Relaxed structures from a DFT study of interstitial Au in BN (F-43m)

They can include metastable forms and reference structures, such as a clean host or a free molecule. Learned potentials proposed many of the starting structures, and made any amorphous part.

A periodic cell (AuB64N64, charge +4, net moment 3 μB), relaxed in r2SCAN with forces of up to 0.37 eV/Å left:
129
Lattice="-7.2194 0 7.2194 0 7.2194 7.2194 -7.2194 7.2194 0" pbc="T T T"
B -0.008 0.009 0.009
B -1.809 1.816 0.028
B -3.623 3.64 0.03
B -5.435 5.437 0.013
B -1.811 0.028 1.811
B -3.617 1.829 1.819
B -0.029 1.818 1.807
B -5.42 3.63 1.814
B -1.817 3.624 1.818
B -7.222 5.438 1.801
B -3.624 5.41 1.806
B -5.481 7.181 1.752
N -2.715 2.727 2.714
N -4.521 4.529 2.712
N -6.32 6.343 2.712
N -8.132 8.143 2.71
B -3.617 0.033 3.618
B -5.413 1.827 3.618
B -1.818 1.829 3.618
B -7.198 3.641 3.614
B -3.617 3.622 3.617
B -0.031 3.639 3.624
B -5.429 5.411 3.611
B -1.805 5.409 3.626
B -8.963 5.509 3.623
B -3.622 7.055 3.627
B -7.24 7.244 3.604
B -5.585 9.029 3.665
N -4.519 2.727 4.518
N -6.325 4.535 4.519
N -2.713 4.528 4.52
N -4.53 6.316 4.528
N -8.089 6.378 4.532
N -9.934 8.145 4.518
N -6.369 8.11 4.532
N -8.131 9.95 4.521
B -5.424 0.024 5.424
B -7.199 1.814 5.435
B -3.618 1.827 5.413
B -5.416 3.625 5.416
B -1.813 3.63 5.421
B -7.206 5.444 5.434
B -3.611 5.411 5.429
B -0.012 5.437 5.436
B -5.438 7.225 5.441
B -9.027 7.268 5.428
B -7.259 9.049 5.439
B -8.963 3.643 5.497
B -10.826 5.511 5.498
B -1.751 7.178 5.483
B -5.5 10.875 5.498
B -3.672 9.025 5.582
N -6.325 2.724 6.322
N -4.521 4.535 6.322
N -6.323 6.342 6.325
N -2.715 6.341 6.32
N -11.742 8.141 6.32
N -8.13 8.149 6.327
N -9.933 9.95 6.32
N -8.13 11.755 6.326
N -8.088 4.54 6.365
N -9.92 6.378 6.364
N -4.533 8.109 6.367
N -6.36 9.946 6.358
B -5.436 1.815 7.198
B -7.229 3.617 7.231
B -3.614 3.642 7.196
B -5.43 5.443 7.21
B -1.801 5.437 7.224
B -10.849 7.236 7.21
B -7.228 7.247 7.229
B -3.61 7.243 7.242
B -9.018 9.051 7.195
B -7.231 10.862 7.233
B -9.024 5.441 7.251
B -5.438 9.049 7.261
N -8.132 2.721 8.128
N -9.935 4.533 8.129
N -6.361 4.54 8.093
N -11.74 6.342 8.132
N -8.132 6.345 8.133
N -4.53 6.373 8.092
N -13.541 8.14 8.13
N -9.927 8.114 8.082
N -6.328 8.147 8.129
N -2.713 8.142 8.131
N -8.116 9.948 8.113
N -11.744 9.955 8.104
N -4.521 9.95 8.13
N -9.941 11.75 8.129
N -6.327 11.756 8.129
N -8.13 13.556 8.129
B -10.831 9.013 8.809
B -5.493 3.641 8.967
B -7.248 5.441 9.027
B -3.629 5.505 8.965
B -9.019 7.221 9.021
B -5.425 7.265 9.029
B -7.195 9.05 9.02
B -8.96 10.888 8.958
N -11.982 11.98 9.682
N -9.781 9.722 9.772
N -8.131 4.532 9.935
N -9.93 6.319 9.93
N -6.361 6.373 9.922
N -8.084 8.112 9.927
N -4.518 8.145 9.934
N -13.557 9.951 9.935
N -6.322 9.95 9.932
N -8.131 11.751 9.938
N -9.937 13.558 9.936
N -11.716 8.171 9.966
B -10.693 8.923 10.684
B -5.496 5.508 10.821
B -7.207 7.235 10.843
B -8.814 9.008 10.826
Au -10.867 10.994 10.894
N -8.134 6.343 11.738
N -6.321 8.14 11.74
N -9.97 8.171 11.711
N -8.11 9.954 11.74
N -13.55 11.758 11.736
N -11.736 13.554 11.734
N -11.959 9.745 11.951
N -9.67 11.995 11.99
N -8.132 8.14 13.539
N -11.738 11.758 13.546
N -13.544 13.556 13.542
N -9.94 9.952 13.551

A periodic cell (AuB64N64, charge +2, net moment 1 μB), relaxed in r2SCAN with forces of up to 0.36 eV/Å left:
129
Lattice="-7.2194 0 7.2194 0 7.2194 7.2194 -7.2194 7.2194 0" pbc="T T T"
B -0.007 0.017 0.01
B -1.812 1.825 0.025
B -3.627 3.639 0.022
B -5.431 5.437 0.013
B -1.812 0.033 1.815
B -3.618 1.83 1.817
B -0.015 1.829 1.819
B -5.423 3.633 1.813
B -1.814 3.627 1.817
B -7.228 5.439 1.808
B -3.622 5.416 1.806
B -5.458 7.202 1.772
N -2.715 2.73 2.715
N -4.521 4.532 2.713
N -6.318 6.347 2.715
N -8.128 8.148 2.715
B -3.618 0.032 3.618
B -5.416 1.827 3.617
B -1.815 1.83 3.621
B -7.209 3.643 3.61
B -3.616 3.626 3.618
B -0.017 3.644 3.631
B -5.431 5.417 3.615
B -1.802 5.416 3.625
B -8.998 5.491 3.63
B -3.623 7.085 3.634
B -7.244 7.239 3.619
B -5.562 9.022 3.706
N -4.518 2.73 4.518
N -6.326 4.533 4.517
N -2.713 4.531 4.52
N -4.53 6.313 4.53
N -8.103 6.367 4.522
N -9.933 8.148 4.519
N -6.379 8.1 4.539
N -8.131 9.952 4.523
B -5.42 0.027 5.421
B -7.205 1.821 5.429
B -3.615 1.828 5.417
B -5.418 3.628 5.419
B -1.81 3.633 5.424
B -7.221 5.439 5.427
B -3.611 5.417 5.433
B -0.01 5.437 5.431
B -5.442 7.221 5.447
B -9.031 7.255 5.425
B -7.257 9.048 5.444
B -9.001 3.65 5.463
B -10.825 5.49 5.466
B -1.768 7.202 5.461
B -5.494 10.859 5.501
B -3.703 9.018 5.585
N -6.322 2.726 6.323
N -8.104 4.529 6.348
N -4.518 4.534 6.323
N -6.332 6.333 6.325
N -2.713 6.345 6.318
N -9.933 6.365 6.349
N -11.74 8.145 6.321
N -8.132 8.143 6.326
N -9.931 9.951 6.32
N -8.132 11.759 6.328
N -4.535 8.095 6.383
N -6.375 9.952 6.372
B -5.423 1.824 7.211
B -7.23 3.627 7.227
B -3.607 3.645 7.21
B -9.031 5.435 7.235
B -5.426 5.446 7.217
B -1.805 5.44 7.227
B -10.839 7.227 7.202
B -7.231 7.239 7.228
B -3.62 7.244 7.24
B -9.015 9.046 7.197
B -7.237 10.857 7.237
B -5.444 9.046 7.257
N -8.127 2.726 8.131
N -9.936 4.532 8.129
N -6.359 4.536 8.092
N -11.74 6.344 8.136
N -8.133 6.332 8.126
N -4.52 6.387 8.08
N -13.534 8.148 8.136
N -9.924 8.089 8.063
N -6.33 8.146 8.126
N -2.713 8.148 8.13
N -11.725 9.953 8.116
N -8.113 9.954 8.109
N -4.525 9.951 8.132
N -9.938 11.759 8.127
N -6.329 11.759 8.133
N -8.128 13.562 8.13
B -10.774 9.01 8.819
B -5.462 3.679 8.99
B -7.237 5.441 9.029
B -3.648 5.516 8.974
B -9.014 7.212 9.015
B -5.428 7.259 9.024
B -7.197 9.047 9.011
B -8.982 10.872 8.979
N -9.719 9.677 9.732
N -11.95 12.034 9.694
N -8.129 4.533 9.935
N -9.93 6.318 9.931
N -6.365 6.381 9.928
N -8.064 8.089 9.92
N -4.521 8.148 9.931
N -13.543 9.955 9.95
N -6.322 9.95 9.929
N -8.134 11.754 9.937
N -9.935 13.575 9.93
N -11.699 8.166 9.991
B -10.635 8.989 10.691
B -5.469 5.508 10.804
B -7.204 7.23 10.837
B -8.802 9.014 10.77
Au -10.969 10.904 10.858
N -8.132 6.344 11.74
N -9.973 8.143 11.723
N -6.322 8.144 11.74
N -8.113 9.947 11.727
N -13.553 11.763 11.742
N -11.741 13.573 11.737
N -9.732 11.964 11.939
N -11.974 9.723 12.016
N -8.131 8.147 13.538
N -13.545 13.562 13.546
N -9.945 9.944 13.552
N -11.745 11.76 13.556

A periodic cell (AuB64N64, net moment 1 μB), relaxed in r2SCAN with forces of up to 0.19 eV/Å left:
129
Lattice="-7.2194 0 7.2194 0 7.2194 7.2194 -7.2194 7.2194 0" pbc="T T T"
B -3.616 5.418 1.812
B -1.735 3.624 1.995
N -2.703 2.698 2.745
N -4.5 4.498 2.694
N -6.307 6.309 2.691
N -8.126 8.113 2.694
B -3.608 3.6 3.626
B -5.403 5.41 3.599
B -1.792 5.399 3.609
B -7.208 7.214 3.593
B -9.017 9.001 3.619
B -7.194 10.813 3.62
N -4.504 2.7 4.507
N -6.3 4.508 4.494
N -2.7 4.497 4.505
N -8.105 6.317 4.491
N -4.497 6.308 4.501
N -9.92 8.107 4.504
N -6.303 8.112 4.497
N -8.109 9.91 4.505
B -9.019 3.676 5.343
B -5.402 3.601 5.406
B -7.187 5.432 5.384
B -3.595 5.394 5.412
B -9.01 7.216 5.394
B -5.396 7.214 5.404
B -10.822 9.012 5.407
B -7.208 9.009 5.404
B -9.014 10.813 5.408
B -5.423 10.812 5.39
N -6.304 2.701 6.304
N -8.086 4.549 6.281
N -4.502 4.495 6.304
N -9.916 6.322 6.293
N -6.296 6.316 6.299
N -2.698 6.269 6.306
N -11.722 8.107 6.304
N -8.11 8.111 6.304
N -4.501 8.112 6.32
N -9.917 9.911 6.306
N -6.311 9.909 6.303
N -8.108 11.706 6.303
Au -1.743 8.629 7.15
B -3.802 10.836 7.149
B -7.147 3.676 7.213
B -5.402 5.4 7.21
B -8.982 5.475 7.18
B -10.821 7.215 7.209
B -7.198 7.216 7.207
B -12.627 9.014 7.206
B -9.014 9.013 7.21
B -5.425 9 7.213
B -10.82 10.814 7.211
B -7.212 10.813 7.211
B -9.014 12.606 7.211
B -5.412 12.619 7.208
B -3.654 7.149 7.262
B -9.41 3.204 7.598
N -6.272 4.533 8.107
N -9.878 4.571 8.082
N -11.719 6.303 8.111
N -8.097 6.323 8.11
N -4.549 6.251 8.117
N -13.528 8.111 8.098
N -9.916 8.11 8.111
N -6.311 8.106 8.114
N -11.722 9.911 8.109
N -8.112 9.911 8.111
N -4.553 9.914 8.116
N -9.919 11.707 8.114
N -6.311 11.716 8.114
N -8.111 13.489 8.111
N -7.992 2.969 8.252
N -2.974 7.879 8.39
B -7.193 5.416 9.016
B -12.627 7.213 9.013
B -9.011 7.214 9.017
B -5.413 7.197 9.024
B -14.427 9.021 9.027
B -10.82 9.012 9.015
B -7.211 9.013 9.019
B -12.616 10.816 9.014
B -9.014 10.814 9.017
B -5.431 10.819 9.023
B -10.827 12.598 9.024
B -7.216 12.614 9.011
B -3.656 8.981 9.072
B -9.066 14.37 9.069
N -9.917 6.303 9.914
N -6.302 6.296 9.912
N -11.72 8.109 9.915
N -8.109 8.108 9.917
N -13.516 9.912 9.924
N -9.916 9.911 9.916
N -6.312 9.919 9.919
N -11.725 11.705 9.919
N -8.11 11.715 9.917
N -8.098 4.54 9.972
N -4.547 8.113 9.961
N -9.922 13.471 9.963
B -10.816 7.213 10.824
B -7.193 7.195 10.803
B -12.621 9.011 10.817
B -9.009 9.014 10.823
B -5.399 9.01 10.816
B -10.817 10.817 10.812
B -7.211 10.82 10.817
B -12.619 12.612 10.816
B -9.015 12.62 10.817
B -10.828 14.415 10.829
N -8.104 6.242 11.663
N -9.903 8.111 11.722
N -6.244 8.11 11.658
N -11.729 9.912 11.71
N -8.11 9.919 11.718
N -13.519 11.703 11.714
N -9.912 11.754 11.686
N -11.717 13.515 11.718
B -8.956 7.139 12.561
B -10.832 9.021 12.622
B -7.137 8.979 12.555
B -14.417 12.595 12.614
B -10.819 12.635 12.609
B -12.606 14.414 12.61
N -7.78 7.83 13.197
N -10.058 10.189 13.402
N -11.777 11.759 13.513
N -13.467 13.459 13.518
B -14.365 14.36 14.372

A periodic cell (AuB64N64, charge -1), relaxed in r2SCAN with forces of up to 0.49 eV/Å left:
129
Lattice="-7.2194 0 7.2194 0 7.2194 7.2194 -7.2194 7.2194 0" pbc="T T T"
B -3.603 3.577 0.031
B -5.402 5.381 0.033
B -3.601 1.77 1.837
B -5.404 3.577 1.837
B -1.8 3.579 1.839
B -7.208 5.376 1.847
B -3.604 5.382 1.837
B -5.468 7.118 1.889
B -7.254 8.964 1.864
N -2.7 2.671 2.739
N -4.505 4.474 2.741
N -6.357 6.226 2.753
N -8.138 8.069 2.756
B -5.403 1.772 3.642
B -3.595 3.582 3.639
B -1.8 5.395 3.625
B -10.821 7.182 3.645
B -9.021 8.986 3.649
B -7.196 3.581 3.656
B -9.01 5.382 3.656
B -5.413 5.363 3.659
B -3.652 7.143 3.684
B -7.229 7.164 3.664
B -5.468 8.939 3.709
B -7.24 10.792 3.666
N -4.497 2.677 4.542
N -2.685 4.49 4.521
N -9.921 8.08 4.546
N -8.104 9.894 4.532
N -6.301 4.468 4.559
N -4.503 6.242 4.583
N -8.117 6.272 4.553
N -6.358 8.072 4.6
B -10.817 5.379 5.447
B -3.6 5.4 5.428
B -12.623 7.192 5.442
B -9.01 7.171 5.444
B -1.8 7.202 5.431
B -10.807 9.005 5.44
B -3.604 8.99 5.444
B -8.963 10.803 5.391
B -5.402 10.793 5.445
B -7.195 12.612 5.434
B -9.016 3.581 5.453
B -5.396 3.57 5.451
B -7.209 5.37 5.456
B -5.414 7.168 5.464
B -7.208 8.979 5.45
N -9.803 9.903 6.236
N -6.366 2.662 6.3
N -8.121 4.475 6.349
N -4.477 4.531 6.295
N -9.925 6.244 6.31
N -2.684 6.305 6.333
N -8.062 8.077 6.308
N -4.505 8.084 6.349
N -6.303 9.893 6.346
N -8.081 11.717 6.327
N -6.301 6.266 6.356
N -11.732 8.107 6.359
B -3.308 3.825 7.01
B -5.612 1.69 7.221
B -7.236 3.581 7.246
B -9.015 5.373 7.245
B -10.787 7.153 7.218
B -7.195 7.171 7.245
B -3.595 7.188 7.244
B -8.947 8.954 7.194
B -5.404 8.989 7.249
B -1.8 8.988 7.248
B -7.199 10.8 7.246
B -8.961 12.657 7.242
B -5.396 5.376 7.257
B -7.239 14.38 7.254
N -9.689 7.875 7.906
B -11.193 10.16 7.887
N -8.08 6.25 8.148
N -4.496 6.283 8.148
N -6.3 8.085 8.148
N -8.096 9.897 8.146
N -9.799 11.812 8.14
N -8.123 2.668 8.157
N -9.92 4.475 8.151
N -6.368 4.525 8.161
N -11.726 6.271 8.158
N -13.619 8.005 8.165
N -2.7 8.086 8.154
N -12.394 9.86 8.187
N -4.502 9.891 8.152
N -6.304 11.698 8.15
N -8.103 13.514 8.15
B -7.224 5.396 9.049
B -8.979 7.16 9.006
B -10.806 12.606 9.041
B -5.609 3.607 9.136
B -5.403 7.185 9.054
Au -10.797 8.883 9.149
B -7.206 8.994 9.052
B -8.949 10.853 9.091
B -9.021 14.397 9.06
N -9.925 6.282 9.945
N -8.101 8.098 9.945
N -11.731 11.684 9.935
N -8.122 4.485 9.958
N -6.306 6.288 9.954
N -4.5 8.088 9.956
N -13.62 9.881 10.039
N -6.301 9.896 9.96
N -8.063 11.734 9.967
N -9.921 13.499 9.964
N -11.988 7.837 10.211
N -9.697 10.136 10.163
B -7.209 7.196 10.85
B -8.979 9.039 10.885
B -10.788 10.826 10.89
B -12.624 12.603 10.853
N -8.11 6.295 11.749
N -9.925 8.099 11.761
N -6.306 8.09 11.755
N -11.726 9.886 11.771
N -8.082 9.895 11.793
N -13.524 11.703 11.756
N -9.926 11.734 11.799
N -11.726 13.504 11.758
B -7.225 8.996 12.65
N -8.122 8.086 13.559
N -9.92 9.894 13.569
N -11.725 11.696 13.566
N -13.524 13.506 13.56

A periodic cell (AuB64N64, charge -1), relaxed in r2SCAN with forces of up to 0.49 eV/Å left:
129
Lattice="-7.2194 0 7.2194 0 7.2194 7.2194 -7.2194 7.2194 0" pbc="T T T"
B -3.331 3.352 0.613
B -5.4 3.575 1.854
B -3.57 5.405 1.857
N -4.489 4.492 2.737
N -6.29 6.293 2.696
N -8.1 8.103 2.713
N -2.666 2.671 2.785
B -5.401 1.774 3.634
B -3.578 3.581 3.644
B -5.394 5.397 3.621
B -1.769 5.406 3.635
B -10.812 7.194 3.618
B -7.199 7.201 3.601
B -8.99 8.993 3.638
N -4.495 2.684 4.53
N -6.298 4.495 4.514
N -2.682 4.498 4.529
N -8.093 6.302 4.501
N -4.492 6.301 4.513
N -9.9 8.088 4.53
N -6.3 8.095 4.5
N -8.086 9.904 4.529
B -5.399 3.589 5.426
B -7.203 5.401 5.417
B -3.585 5.403 5.426
B -8.994 7.189 5.418
B -5.398 7.206 5.416
B -10.807 8.998 5.423
B -7.188 8.997 5.416
B -8.996 10.81 5.423
N -6.298 2.688 6.321
N -8.115 4.498 6.307
N -4.491 4.495 6.316
N -9.915 6.278 6.312
N -6.297 6.301 6.313
N -2.684 6.301 6.321
N -11.71 8.095 6.316
N -8.094 8.097 6.319
N -4.494 8.118 6.303
N -9.902 9.905 6.319
N -6.277 9.916 6.31
N -8.093 11.713 6.315
B -9 5.376 7.248
B -5.395 5.4 7.224
B -10.808 7.185 7.214
B -7.193 7.197 7.224
B -12.621 9.003 7.217
B -8.998 9.001 7.217
B -5.371 9.005 7.241
B -10.809 10.813 7.217
B -7.184 10.81 7.213
B -9 12.624 7.217
B -7.175 3.616 7.259
B -3.61 7.181 7.257
N -6.267 4.532 8.115
N -11.694 6.266 8.104
N -8.095 6.299 8.123
N -4.527 6.272 8.114
N -13.515 8.101 8.11
N -9.903 8.095 8.112
N -6.293 8.1 8.121
N -11.711 9.908 8.113
N -8.092 9.905 8.112
N -9.904 11.714 8.113
N -6.265 11.697 8.104
N -8.098 13.518 8.11
N -7.887 2.885 8.347
N -9.801 4.54 8.328
N -2.878 7.893 8.343
N -4.531 9.812 8.318
B -7.185 5.405 9.038
B -12.614 7.187 9.001
B -9.002 7.197 9.024
B -5.399 7.191 9.037
B -10.813 8.998 9.008
B -7.193 9.005 9.023
B -12.615 10.816 9.015
B -8.995 10.816 9.009
B -10.812 12.619 9.016
B -7.185 12.617 9.002
B -9.03 14.394 9.05
B -14.39 9.034 9.051
B -8.896 3.637 9.158
B -3.631 8.902 9.153
N -9.904 6.31 9.942
N -6.301 6.306 9.922
N -11.715 8.085 9.896
N -8.096 8.099 9.911
N -13.492 9.902 9.939
N -9.906 9.909 9.902
N -6.306 9.907 9.941
N -11.719 11.723 9.9
N -8.083 11.718 9.897
N -9.899 13.495 9.94
N -8.061 4.537 10.01
N -4.533 8.066 10.009
B -5.403 5.406 10.805
B -10.805 7.188 10.811
B -7.197 7.201 10.828
B -12.643 8.993 10.78
B -8.998 9 10.8
B -14.411 10.816 10.836
B -10.823 10.825 10.769
B -7.186 10.809 10.812
B -8.991 12.644 10.782
N -11.8 9.89 11.61
N -9.889 11.8 11.613
N -8.101 6.285 11.714
N -9.907 8.07 11.671
N -6.281 8.104 11.714
N -8.069 9.909 11.672
N -13.547 11.721 11.692
N -11.717 13.547 11.695
B -10.864 8.973 12.45
B -12.686 10.809 12.518
B -8.972 10.862 12.456
B -10.806 12.684 12.522
B -8.974 7.185 12.615
B -7.18 8.978 12.614
B -14.421 12.619 12.625
B -12.616 14.423 12.625
N -10.079 10.074 12.921
N -11.83 11.822 13.302
N -7.96 7.963 13.383
N -13.497 13.5 13.529
B -10.898 10.902 13.69
Au -9.178 9.19 14.387
B -12.609 12.61 14.4
B -14.409 14.412 14.4

A periodic cell (AuB64N64, charge +2, net moment 1 μB), relaxed in r2SCAN with forces of up to 0.27 eV/Å left:
129
Lattice="-7.2194 0 7.2194 0 7.2194 7.2194 -7.2194 7.2194 0" pbc="T T T"
B -5.414 3.601 1.811
B -1.793 3.585 1.833
B -3.613 5.405 1.835
B -5.413 7.211 1.817
B -7.211 9.006 1.813
N -2.704 2.695 2.712
N -4.51 4.501 2.716
N -6.323 6.3 2.725
N -8.121 8.1 2.721
B -1.801 1.812 3.609
B -3.605 3.599 3.622
B -5.397 5.402 3.616
B -1.802 5.399 3.625
B -7.176 7.246 3.583
B -3.606 7.199 3.621
B -5.416 9.011 3.61
B -7.216 10.813 3.619
N -4.509 2.693 4.521
N -6.305 4.493 4.532
N -2.705 4.497 4.52
N -4.509 6.302 4.517
N -9.937 8.133 4.507
N -6.321 8.104 4.519
N -8.12 9.914 4.518
N -8.175 6.284 4.558
B -5.397 3.58 5.433
B -3.603 5.398 5.424
B -5.39 7.217 5.42
B -1.803 7.192 5.424
B -9.039 7.364 5.417
B -10.837 9.029 5.43
B -7.21 9.032 5.42
B -3.65 8.954 5.436
B -9.022 10.821 5.425
B -5.425 10.809 5.413
B -7.222 12.618 5.423
B -7.009 5.436 5.481
B -8.878 5.458 5.619
N -6.315 2.688 6.322
N -4.508 4.495 6.325
N -9.908 6.306 6.285
N -2.708 6.297 6.325
N -6.253 6.353 6.335
N -11.724 8.102 6.327
N -8.118 8.13 6.328
N -4.539 8.079 6.326
N -9.928 9.917 6.327
N -6.315 9.916 6.322
N -8.121 11.716 6.324
N -7.922 4.765 6.542
B -5.38 5.399 7.246
B -7.2 7.235 7.245
B -3.61 7.191 7.229
B -12.632 9.006 7.237
B -9.029 9.032 7.238
B -5.419 9.012 7.229
B -10.83 10.814 7.231
B -7.222 10.819 7.227
B -9.023 12.618 7.225
B -5.425 12.622 7.228
B -7.221 14.414 7.227
B -7.165 3.573 7.28
B -10.864 7.244 7.273
B -1.818 8.95 7.268
B -3.643 10.794 7.26
B -8.955 5.43 7.458
N -8.124 2.691 8.126
N -9.914 4.497 8.144
N -6.295 4.493 8.146
N -11.724 6.3 8.129
N -4.512 6.303 8.127
N -13.536 8.101 8.13
N -9.927 8.104 8.126
N -6.312 8.116 8.126
N -11.733 9.905 8.127
N -8.123 9.915 8.13
N -9.929 11.716 8.125
N -6.318 11.721 8.129
N -8.119 13.517 8.131
N -8.107 6.357 8.193
N -2.709 8.077 8.158
N -4.535 9.918 8.154
B -3.628 5.399 9.003
B -5.413 7.208 9.028
B -10.834 9.01 9.034
B -7.216 9.005 9.022
B -3.612 9.007 9.038
B -12.641 10.808 9.023
B -9.034 10.806 9.024
B -7.222 12.618 9.027
B -9.024 14.427 9.015
B -7.196 5.399 9.063
B -9.023 7.215 9.054
N -8.115 4.497 9.937
N -9.926 6.302 9.936
N -6.312 6.3 9.927
N -11.732 8.104 9.935
N -8.115 8.066 9.894
N -4.513 8.114 9.926
N -13.54 9.906 9.929
N -9.928 9.905 9.925
N -6.281 9.909 9.899
N -11.779 11.715 9.885
N -8.135 11.713 9.937
N -9.943 13.571 9.876
B -9.114 12.649 10.693
B -5.442 5.402 10.818
B -7.208 7.187 10.832
B -3.632 7.227 10.815
B -8.99 8.937 10.789
B -5.402 9.002 10.834
B -10.903 10.812 10.766
B -7.178 10.768 10.802
N -7.883 9.629 11.533
N -10.199 11.957 11.498
N -8.117 6.298 11.735
N -9.924 8.091 11.738
N -6.266 8.059 11.736
N -11.74 9.907 11.733
N -13.539 11.716 11.734
N -11.789 13.574 11.722
Au -9.051 10.759 12.521
B -7.158 8.93 12.615
B -10.989 12.652 12.556
B -12.645 14.423 12.641
N -8.118 8.092 13.541
N -11.737 11.72 13.531
N -13.536 13.518 13.547
N -10.119 9.694 13.75

A periodic cell (AuB64N64, charge +1), relaxed in r2SCAN with forces of up to 0.63 eV/Å left:
129
Lattice="-7.2194 0 7.2194 0 7.2194 7.2194 -7.2194 7.2194 0" pbc="T T T"
B -3.583 1.819 1.813
B -5.368 3.649 1.838
B -7.168 5.449 1.839
B -8.998 7.234 1.813
N -2.683 2.721 2.718
N -4.469 4.524 2.735
N -6.293 6.35 2.736
N -8.096 8.135 2.718
B -5.393 1.819 3.623
B -1.804 1.794 3.586
B -7.194 3.623 3.628
B -3.605 3.625 3.602
B -8.999 5.424 3.622
B -5.391 5.427 3.622
B -10.816 7.22 3.611
B -7.192 7.213 3.603
N -4.487 2.722 4.522
N -6.289 4.528 4.529
N -2.748 4.57 4.457
N -8.096 6.33 4.522
N -4.489 6.329 4.518
N -9.911 8.125 4.512
N -6.248 8.07 4.457
N -8.118 9.919 4.511
B -7.192 1.82 5.428
B -3.62 1.794 5.401
B -8.998 3.624 5.429
B -5.393 3.624 5.429
B -1.864 3.909 5.356
B -10.803 5.424 5.427
B -7.193 5.425 5.429
B -3.614 5.469 5.429
B -12.613 7.234 5.427
B -9.023 7.197 5.401
B -5.349 7.204 5.43
B -6.91 8.952 5.359
B -8.438 9.602 5.979
N -5.975 9.718 6.117
N -8.318 12.064 6.115
N -6.288 2.725 6.331
N -8.093 4.529 6.33
N -4.481 4.529 6.33
N -9.9 6.331 6.327
N -6.287 6.336 6.331
N -2.729 6.382 6.33
N -11.705 8.136 6.327
N -8.114 8.126 6.307
N -4.435 8.088 6.331
N -9.911 9.923 6.305
Au -7.279 10.758 7.136
B -8.997 1.82 7.234
B -10.797 3.623 7.231
B -7.192 3.625 7.233
B -8.996 5.425 7.232
B -5.385 5.431 7.246
B -1.824 5.513 7.221
B -14.414 7.24 7.231
B -10.822 7.215 7.232
B -3.58 7.237 7.235
B -12.612 9.04 7.232
B -5.305 8.992 7.222
B -12.586 5.451 7.257
B -7.156 7.221 7.27
B -10.814 10.88 7.269
B -9.071 8.961 7.511
N -8.093 2.725 8.135
N -9.894 4.528 8.135
N -6.289 4.528 8.136
N -11.688 6.349 8.13
N -8.094 6.336 8.135
N -4.485 6.331 8.14
N -13.509 8.142 8.135
N -6.287 8.135 8.137
N -2.679 8.139 8.139
N -11.701 9.943 8.134
N -4.474 9.94 8.134
N -9.9 11.749 8.136
N -8.096 13.563 8.134
N -9.965 8.071 8.174
N -6.144 11.893 8.281
N -8.309 9.724 8.445
B -8.997 3.623 9.033
B -10.803 5.427 9.035
B -7.182 5.431 9.041
B -12.609 7.235 9.035
B -5.384 7.229 9.043
B -14.413 9.04 9.033
B -12.605 10.854 9.041
B -10.807 12.652 9.043
B -8.996 7.204 9.075
B -10.832 9.04 9.074
B -7.205 8.993 9.12
B -9.043 10.83 9.119
N -8.095 4.528 9.943
N -9.906 6.329 9.935
N -6.286 6.331 9.939
N -11.707 8.131 9.936
N -4.487 8.136 9.937
N -13.509 9.943 9.943
N -6.29 9.941 9.949
N -8.096 11.746 9.949
N -11.706 11.751 9.939
N -9.901 13.549 9.936
N -8.094 8.09 9.987
N -9.946 9.943 9.987
B -8.997 5.467 10.812
B -10.801 7.236 10.844
B -7.191 7.238 10.846
B -12.571 9.04 10.812
B -10.799 10.846 10.846
B -14.379 10.877 10.834
B -12.605 12.651 10.84
B -9.003 9.033 10.863
N -8.094 6.381 11.697
N -9.9 8.136 11.742
N -6.286 8.139 11.745
N -11.656 9.942 11.697
N -8.096 9.941 11.748
N -13.509 11.747 11.745
N -9.898 11.75 11.745
N -11.707 13.548 11.743
B -7.208 5.513 12.603
B -9.005 7.254 12.642
B -10.782 9.032 12.641
B -12.525 10.828 12.603
N -8.096 8.142 13.547
N -9.895 9.94 13.548
N -11.694 11.746 13.547
N -13.51 13.563 13.547
